Computed values

Bi2HoO4I [P4/mmm, No. 123] by HSE06 (remark: 4f levels left out) -> calculated smallest direct gap 2.68 eV
Pt5CaP [P4/mmm, No. 123] by r2SCAN -> density ρ 15.41 g/cc, cohesive energy 5.49 eV/atom, D(E_F) 0.34 per eV per atom
Al2Ca2O5 [Ima2, No. 46] by G₀W₀@r²SCAN -> lowest direct E_g^QP (G0W0 from r2SCAN) 6.40 eV, E_g,dir − E_g (G0W0 on r2SCAN) 0.00 eV
Th2Sb2AsS [Pmma] by r²SCAN+rVV10 -> V/N 26 A^3/atom
SnRb2O2 [P212121, No. 19] by r²SCAN+rVV10 -> density ρ 4.53 g/cc, decomposition energy ΔE_d (compound minus competing phases) -13 meV per atom, cohesive energy 3.73 eV/atom
NbTaN2I2 [Pmm2, No. 25] by r²SCAN+rVV10 -> lowest of the three principal plasma energies 0.35 eV, solar-weighted absorptance of a planar surface 59 %, Q_LSP (−ε′/ε″) at 633 nm 0.00, 633 nm reflectivity 45 %
BaZn5 [Cmcm] by phonons alone in r²SCAN, at 300 K -> electron λ_mfp (300 K, r2SCAN) 6.7 nm
CoSrO3 [I4/mmm, No. 139] by r2SCAN -> V/N 11 A^3/atom; vs measured: CoSrO3 (Pm-3m): volume = 11.23 Å³/atom (diffraction)
Pb2GeS4 [C2/c, No. 15] by r²SCAN+rVV10 -> effective hole mass m_h* along the direction of largest mass 15.91 m₀, energy separation to the next band at the valence band maximum 0.34 eV, smallest vertical gap to the next band up among states near the conduction band edge 0.41 eV, closest approach in energy of the top valence band to the next lower band around the VBM 0.05 eV, average in-plane hole effective mass 0.24 m₀
Mg3Sb [Pm-3m, No. 221] by r2SCAN -> electrical resistivity of a square nanowire 8 nm wide at 300 K (r2SCAN) 22.9 micro-ohm cm
BeZrB [Immm, No. 71] by PBEsol with the coupling to phonons -> Sommerfeld constant γ 3.79 mJ/(mol K²)
Be3Pd2Ru2Mo [P4/mmm, No. 123] by r2SCAN -> density ρ 9.36 g/cc, cohesive energy 5.08 eV/atom, D(E_F) 0.53 per eV per atom
Hg2Lu [P6/mmm, No. 191] by r2SCAN -> V/N 23 A^3/atom
Ra2P2Se6 [P21/c] by HSE06 -> calculated band gap 3.0 eV
NbS3-I by r²SCAN+D4, averaged at 300 K -> avg. m_h* 2.21 m₀
BaIn4 [I4/mmm] by r²SCAN+rVV10 -> density ρ 6.70 g/cc, cohesive energy 3.08 eV/atom, D(E_F) 0.182 per eV per atom
ε-FeO(OH) [Pmn21] by a learned potential, Reuss's bound at 300 K, on a structure that the potential relaxed and DFT didn't -> Reuss bulk modulus at 300 K from a machine-learning interatomic potential 147.8 GPa; vs measured: bulk modulus = 142.8 GPa (powder, energy-dispersive XRD in a multi-anvil press)
PtBe2Se3 [P-4m2, No. 115] by HSE06 -> calculated band gap 2.1 eV
Li2Si3O7 [Pbcm] by r²SCAN+rVV10 (remark: without LO-TO splitting) -> highest Γ-point phonon frequency 1267 cm⁻¹
NaKS2O3 [P-3m1, No. 164] by HSE06 -> V/N 20 A^3/atom
WSrO4 [P4/nbm, No. 125] by HSE06 -> calculated smallest direct gap 5.46 eV, density ρ 6.30 g/cc; vs measured: WSrO4 (scheelite, I41/a): density = 6.35 g/cm³ (calculated from X-ray cell)
NaZn2ReN4 [P-1] by r2SCAN -> density ρ 6.29 g/cc, cohesive energy 4.06 eV/atom
BaTe3 [P-421m, No. 113], element: Te by r2SCAN -> average screening-induced shift of the tellurium 3d5/2 level 0.56 eV
YCa2KO4 [Cmmm, No. 65] by r²SCAN+rVV10 -> V/N 15 A^3/atom